Simulation summary

1. AlF3 in Pm-3m, Zn substituting for Al, 11.1% Zn: PW91 calculated HOMO-LUMO gap 0.000 eV
2. Ge3 Si3 Sn2 in P1, triclinic, neutral germanium-on-tin antisite defect (GeSn) (next to 2 Ge, 1 Si and 1 Sn), 32-atom host supercell: DFT (PBEsol) calculated HOMO-LUMO gap 0.171 eV
3. Hf1 Se4 Zr1 in P-3m1, trigonal: DFT (PBE) calculated HOMO-LUMO gap 0.164 eV
4. Bi1 Sb1 Se3 in R3m, rhombohedral, neutral antimony monovacancy (VSb), 35-atom host supercell: PBE0 calculated HOMO-LUMO gap 0.895 eV, maximum local spin moment 0.048 μB
5. Ge9 Si7 in P3m1, trigonal, substitutional antimony impurity at the silicon site (SbSi) (site 6 of 7), 1-in-21 replacement: DFT-LDA calculated HOMO-LUMO gap 0.000 eV
6. MoWSe4 in P-6m2, neutral W vacancy, 24-atom cell: r2SCAN+rVV10 (remark: doubtful: the cell isn't fully relaxed) calculated HOMO-LUMO gap 0.000 eV
7. CoSb3 in Im-3, Ni substituting for Co, 25% Ni: HSEsol calculated HOMO-LUMO gap 0.000 eV
8. ε-indium monoselenide, neutral indium self-interstitial (In$_{\mathrm{i}}$), +2% biaxial strain in the (0001) plane, 32-atom supercell: PBE+D3(BJ) calculated HOMO-LUMO gap 0.000 eV
9. K3As in P63/mmc, Ca substituting for K (11-fold site), 16.7% Ca: optB86b-vdW calculated HOMO-LUMO gap 0.000 eV
10. Pb2 S1 Se1 in R-3m, rhombohedral, neutral selenium monovacancy (VSe), 52-atom host supercell: DFT (PBEsol) calculated HOMO-LUMO gap 0.170 eV, calculated widest band gap in the vicinity of the Fermi level 0.219 eV [measured: undoped PbS0.5Se0.5 (alloy, Fm-3m): band gap 0.33 eV (300 K)]
11. Ge3 Si1 in Imm2, orthorhombic, neutral germanium monovacancy (VGe) (next to 4 Ge), 32-atom host supercell: SCAN calculated HOMO-LUMO gap 0.000 eV
12. wurtzite aluminum arsenide in P6$_{3}$mc, hexagonal, substitutional germanium impurity at the aluminum site (GeAl), x_Ge = 25%: MS2 calculated HOMO-LUMO gap 0.000 eV
13. Ag1 Cu1 Ga2 Se4 in I-4, tetragonal: DFT (PBEsol) calculated HOMO-LUMO gap 0.120 eV
14. Cd5 S3 Se2 in R3m, rhombohedral, substitutional antimony impurity at the selenium site (SbSe) (site 1 of 2), x_Sb = 12.5%: B3LYP calculated HOMO-LUMO gap 0.000 eV
15. RuAl2 in I4/mmm, Fe substituting for Ru, under -0.5% of biaxial strain in the (001) plane, 1 in 9: DFT (PBEsol) calculated HOMO-LUMO gap 0.000 eV
16. Se8 Sn3 Ti1 in P-3m1, trigonal: r2SCAN+rVV10 calculated HOMO-LUMO gap 0.112 eV
17. Li4 Mg2 Si1 Sn1 in Cmm2, orthorhombic, neutral magnesium-on-lithium antisite defect (MgLi) (site 1 of 5), 32-atom host supercell: PBE+D3(BJ) calculated HOMO-LUMO gap 0.000 eV
18. C1 Ga2 S1 in P3m1, trigonal, substitutional cadmium impurity at the gallium site (CdGa) (3-fold site), ε$_{biaxial}$ = +2%, strain plane (0001) in the ordered-cell basis, Cd doping level 25%: r2SCAN meta-GGA calculated HOMO-LUMO gap 0.000 eV
19. TiP2S6 in Fdd2, neutral P-on-S antisite (site 2 of 3), 36-atom cell: HSE06 hybrid DFT calculated HOMO-LUMO gap 1.561 eV, cell spin magnetic moment 1 μB, maximum local spin moment 0.330 μB
20. As1 In3 Sb2 in Cm, monoclinic, substitutional tellurium impurity at the arsenic site (TeAs), 1-in-5 replacement: revPBE calculated HOMO-LUMO gap 0.000 eV
21. PbSi2N4 in I-42d: HSE06 hybrid DFT calculated HOMO-LUMO gap 2.018 eV
22. CdAs$_{2}$ (cadmium diarsenide) in I4$_{1}$22, tetragonal, substitutional germanium impurity at the arsenic site (GeAs), 25% Ge doping, +1% biaxial strain in the (001) plane: PBEsol+SOC calculated HOMO-LUMO gap 0.000 eV
23. Ga4 Se1 Te3 in P3m1, trigonal, substitutional cadmium impurity at the gallium site (CdGa) (site 3 of 4), x_Cd = 25%: DFT-LDA calculated HOMO-LUMO gap 0.000 eV
24. alpha-strontium disilicide: AM05 calculated HOMO-LUMO gap 0.000 eV